Simulation summary

At the r2SCAN meta-GGA level, cubic IrSn2 [No. 225] shows an atomic volume of 21.5 Å³ per atom. When it is measured, the volume is 21.22 Å³/atom (diffraction).
According to derived from the RPA on the spins' coupling (on r2SCAN+U's orbitals), monoclinic LiVOF3 [No. 4] (remark: too small to rank the orders) has a RPA stabilization energy of the lowest antiferro- or ferrimagnetic order over FM of 0.1 meV per magnetic atom.